First-principles data

crystal & space group & case & method & remark & result & measured \\
\hline
tetragonal Na2NiCoAs2 & P-4m2 & -2.25% biaxial strain in the (110) plane & DFT (PBE) & - & density of electronic states g(E) within roughly 0.2 eV on either side of the Fermi level 0.694 states/eV per atom; spin polarization ratio near the Fermi energy -3.51 %; maximum local spin moment 1.067 μ_B; energy relative to the unstrained structure 6.136 meV/atom; average of the two in-plane principal stresses (tension taken as positive) -2.338 GPa & - \\
trigonal LiNbO3 & - & +1.6% uniaxial strain along [11-20] & DFT (LDA) & - & theoretical minimum direct band gap 3.357 eV & unstrained LiNbO3 (R3c): smallest direct gap 3.8 eV (single crystal, optical absorption) \\
Mn3Si & Pm-3m & on the lattice of Ni3Si & DFT (LDA) & - & density of electronic states g(E) within roughly 0.2 eV on either side of the Fermi level 1.216 states/eV per atom; spin polarization ratio near the Fermi energy 36.11 %; maximum local spin moment 1.313 μ_B & unstrained Mn3Si (DO3, Fm-3m): ordered moment 0.19 μB (for Mn, A,C site) \\
orthorhombic ordered Sn0.5Si0.5O2 & Cmmm & on the lattice of SnGeO4 & CHGNet 0.3.0 (machine-learned potential) & - & lowest zone-centre optic mode frequency (negative when imaginary) 120.1 cm^-1 & - \\
rhombohedral Rb2Cs2PCl & R-3m & - & DFT (LDA) & - & atomic volume 41 Å³ per atom & - \\
Pb2BiTaO6 & Pmna & - & DFT (PBEsol) & - & density ρ 9.944 g/cm³; mean nearest-neighbour (NN) spacing 2.151 angstrom; lattice constant a 5.871 angstrom; unit-cell parameter b 8.701 angstrom; unit-cell edge length c 5.886 angstrom; avg. NN distance at the Pb site (6 neighbors) 2.631 angstrom & - \\
β-tridymite SiO2 & P63/mmc & +1.5% shear strain between [1-100] and [11-20] & BKS (force field) & - & energy relative to the unstrained structure 0.605 meV/atom; tangential stress 0.764 GPa & - \\
trigonal ordered Al0.5Ga0.5N & P3m1 & - & DFT (LDA) & - & lowest zone-centre optic mode frequency (negative when imaginary) 184.6 cm^-1 & - \\
trigonal LiZnSn2 & P-3m1 & - & DFT (PBE) & - & density ρ 5.652 g/cm³; mean nearest-neighbour (NN) spacing 2.784 angstrom; lattice constant a 4.351 angstrom; unit-cell edge length c 5.551 angstrom; avg. NN distance at the Zn site (8 neighbors) 2.789 angstrom & - \\
cubic RbCaF3 & Pm-3m & - & HSEsol & - & theoretical band gap 8.6 eV & band gap 10.9 eV \\
layered LiNbO2 & - & at 4.5 GPa & mBJ & - & CBM effective mass 1.79 m0 & - \\
trigonal Au2Ga2SSe3 & P3m1 & - & PBE+D3(BJ) & - & formation energy from the elements -0.1 eV atom⁻¹ & - \\
tetragonal IrMn & P4/mmm & +3% uniaxial strain along [110], other dimensions held & LAK & doubtful & magnetization M 1.6 μ_B/atom & - \\
ScCu3In2O6 & C2/m & - & PET-OMat-S (machine-learned potential) & - & atomic volume 14 Å³ per atom & - \\
monoclinic HfTaGe2Si2 & C2 & - & DFT (PBE) & - & avg. NN distance at the Ta site (10 neighbors) 2.815 angstrom & - \\
rhombohedral GeSc2Te4 & R3m & - & r2SCAN+rVV10 & - & formation energy from the elements -1.0 eV atom⁻¹ & - \\
tetragonal In3SbS4 & I-42m & - & DFT (PBEsol) & - & density ρ 4.223 g/cm³; mean nearest-neighbour (NN) spacing 2.626 angstrom; lattice constant a 5.491 angstrom; unit-cell edge length c 15.50 angstrom; avg. NN distance at the In site (4 neighbors) 2.796 angstrom & - \\
monoclinic MgZnGe2O4 & Cm & - & DFT (LDA) & doubtful: it includes the strain energy of another functional's geometry & E_rel (reference: Pm ordering, 50% unlike pairs) -35.09 meV/atom & - \\
trigonal InAl5P6 & P3m1 & on the lattice of InAl5As6 & DFT (PBEsol) & without LO-TO splitting & top zone-centre optical mode 419 cm^-1 & - \\
hexagonal-diamond Ge & - & - & DFT (LDA) & - & second-order elastic constant C44 43.65 GPa & - \\
Cs2Pb2Br5I & Cmmm & +0.8% biaxial strain in the (010) plane & DFT (LDA) & - & atomic volume 40 Å³ per atom & - \\
monoclinic HfSnI8 & P2 & - & hybrid DFT (HSE06) & - & theoretical minimum direct band gap 1.321 eV & - \\
orthorhombic NiCrO4 & Cmcm & -0.5% uniaxial strain along [100] & DFT (PBE) & - & maximum local spin moment 1.483 μ_B & - \\
trigonal ordered MoSe0.25Te1.75 & P3m1 & +1.5% biaxial strain in the (0001) plane & rev-vdW-DF2 & - & relative change in the (0001) interplanar spacing -0.761 % & - \\